Calculated properties

crystal  space group  case  observed  method  remark  result
ordered Mg2Sn0.5Ge0.5  P4/mmm  -  -  revPBE  -  enthalpy of formation -0.2 eV atom⁻¹
Au8O3S  P-42m  -  -  MACE-MPA-0 (machine-learned potential)  -  c44 4.58 GPa
Ba2ZrSnO6  P4/mmm  -  -  DFT (PBE)  -  CBM effective mass 0.30 m₀
La3AgSnS7  P6_3  -  density = 5.158 g/cm³ (hexagonal, calculated from lattice parameters), a = 10.378, c = 5.99 Å (hexagonal)  DFT (r2SCAN)  -  mass density 5.015 g/cm^3; mean nearest-neighbour distance 2.546 Å; unit-cell edge length a 10.48 Å; length of lattice vector c 6.046 Å; average nearest-neighbor distance at the 4-coordinate Sn site 2.394 Å
SnMnO3  R-3  at the lattice parameters of CoMnO3  -  DFT (PBEsol)  -  mean nearest-neighbour distance 1.917 Å; average nearest-neighbor distance at the 6-coordinate Sn site 2.179 Å
rock-salt ScN  Fm-3m  -  -  PW91  -  DOS within ~0.2 eV of EF 0.022 states/eV per atom
HfTa3Si4  Pmm2  at 2.5 GPa  -  DFT (PBE)  doubtful  unit-cell edge length a 3.295 Å; b-axis length 8.063 Å; length of lattice vector c 4.908 Å; mean nearest-neighbour distance 2.669 Å; distance from hafnium to the closest atom in its first coordination shell 2.722 Å; longest Hf bond length in the first coordination shell 2.968 Å
Ag2S  P6_3/mmc  -  -  PW91  doubtful  DOS within ~0.2 eV of EF 0.106 states/eV per atom
ZrCuPb2  P4/nmm  at the lattice parameters of ZrCuSn2  -  DFT (r2SCAN)  -  DOS within ~0.2 eV of EF 0.459 states/eV per atom
WMo  Cmmm  -1.5% biaxial strain in the (001) plane  -  DFT (PBEsol)  doubtful  elastic strain energy 11.73 meV/atom
β-Si3N4  -  +2.4% axial strain in the [0001] direction  -  DFT (PBE)  -  axial stress under uniaxial loading (tensile positive) 10.97 GPa
NaLiTa2O6  R32  -  -  DFT (PBE)  -  hole effective mass (harmonic mean over directions) 2.333 m₀
MnPt2CoB2  Cm  (001) plane strained biaxially by +3.6%  -  revPBE  -  DOS within ~0.2 eV of EF 0.728 states/eV per atom; spin polarization near EF -37.50 %; largest on-site spin moment 3.303 μB
YAg2AlH8  I-4  -  -  PET-MAD-S 1.6 (machine-learned potential)  -  c44 6.28 GPa; polycrystalline Poisson's ratio ν (Hill average) 0.402; vL (polycrystal) 3.825 km/s; transverse sound velocity vt of the polycrystalline aggregate 1.548 km/s; Debye temperature from elastic wave velocities 239.0 K
monoclinic HfO2  -  -  smallest direct gap = 5.61 eV (monoclinic, powder, 300 K, diffuse reflectance)  HSE06@PBE  -  calculated direct band gap 5.940 eV
Hf2N2FBr  -  two-dimensional (2D) nanosheet  -  DFT (PBE)  -  average in-plane Young's modulus of the sheet 81.73 N/m